Simulation summary

Y$_{3}$Al$_{5}$O$_{12}$ garnet
functional: RPBE
mean atomic volume: 11.4 Å³ per atom
expt.: volume = 10.77 Å³/atom (293 K, diffraction)

trigonal Sr$_{5}$Nb$_{4}$O$_{15}$ in #165
functional: BLYP
mean atomic volume: 14.1 Å³ per atom
expt.: volume = 13.30 Å³/atom (293 K, diffraction)

NaBaP3O9 in P212121
functional: SCAN
mean atomic volume: 13.9 Å³ per atom
expt.: volume = 14.02 Å³/atom (diffraction)

c-boron arsenide
functional: DFT-PBE
cell parameter a: 4.809 angstrom
expt.: a = 4.777 Å

B1 potassium iodide
functional: HSEsol
frequency of the q = 0 transverse optical mode: 99.1 cm^-1
expt.: zone-centre TO phonon = 100.9 cm⁻¹

Ca2CuO3 in Immm
functional: r2SCAN0
calculated VBM–CBM gap: 4.44 eV
expt.: band gap = 1.7 eV (electron spectroscopy)

fluorite cadmium(II) fluoride in #225
functional: DFT-PBE
C$_{33}$: 164 GPa
C$_{44}$: 16.0 GPa
C$_{66}$: 16.0 GPa
expt.: C44 = 21.8 GPa

K2Mo3O10 in C2/c
functional: r2SCAN+rVV10
mean atomic volume: 15.7 Å³ per atom
expt.: volume = 16.02 Å³/atom (diffraction)

B1 niobium monocarbide
functional: revPBE+D3
mean atomic volume: 10.9 Å³ per atom
expt.: volume = 11.16 Å³/atom (diffraction)

orthorhombic YNiGe$_{3}$ in #65
functional: r2SCAN+D3
mean atomic volume: 17.6 Å³ per atom

L12 TiRh$_{3}$
functional: OFR2
longitudinal velocity of sound: 6.44 km s⁻¹
shear wave velocity: 3.62 km s⁻¹
characteristic Debye temperature Θ: 495 K
expt.: Debye temperature = 526 K (calorimetric)

lacunar spinel AlV$_{4}$S$_{8}$ in #216
functional: DFT (r2SCAN)
cell parameter a: 9.700 angstrom
expt.: a = 9.688 Å (single crystal, single-crystal X-ray diffraction)

pyrite-type SiP2 in Pa-3
functional: DFT-PBEsol
mean atomic volume: 15.4 Å³ per atom
expt.: volume = 15.28 Å³/atom (diffraction)

rhombohedral chromic sulfate in #148
functional: DFT-PBE
remark: in its own antiferromagnetic order
net spin moment: 0.00 μB per atom

Cs2CdGe3S8 in P212121, on the r2SCAN+rVV10 structure
functional: r2SCAN0
calculated min. direct gap: 4.33 eV
expt.: band gap = 3.38 eV (orthorhombic)

orthorhombic KGaSnSe$_{4}$ in #23
functional: rVV10
cell parameter a: 6.554 angstrom
b: 8.179 angstrom
c: 8.175 angstrom

tetragonal Cs$_{5}$P$_{5}$Se$_{12}$ in #81
functional: BEEF-vdW
formation energy from the elements: -0.64 eV per atom

cubic Ni$_{2}$TiIn in #225
functional: r2SCAN+D3
mean atomic volume: 13.7 Å³ per atom

bcc chromium metal
functional: revPBE
mean atomic volume: 12.1 Å³ per atom
expt.: volume = 11.99 Å³/atom (diffraction)

C14 zirconium dialuminide
functional: rev-vdW-DF2
formation energy from the elements: -0.55 eV per atom
expt.: formation enthalpy = -147 kJ/mol (give or take 0.024, at 298 K, from a review of thermodynamic studies)

hexagonal perovskite Ba$_{5}$Nb$_{4}$O$_{15}$
functional: r2SCAN+rVV10
mean atomic volume: 14.2 Å³ per atom
expt.: volume = 14.28 Å³/atom (298 K, diffraction)

Eu3In2P4 in Pnnm
functional: optB86b-vdW
mean atomic volume: 24.4 Å³ per atom
expt.: volume = 25.59 Å³/atom (90 K, diffraction)

full-Heusler Ni$_{2}$HfSn in #225
functional: vdW-DF3-opt2
longitudinal velocity of sound: 4.50 km s⁻¹
shear wave velocity: 2.10 km s⁻¹
characteristic Debye temperature Θ: 279 K
expt.: Debye temperature = 280 K (calorimetric, low-temperature specific heat)

CdCl2-type nickel(II) chloride
functional: HSEsol
formation energy from the elements: -1.25 eV per atom
expt.: formation enthalpy = -75.5 kcal/mol, or -1.09 eV/atom (298 K)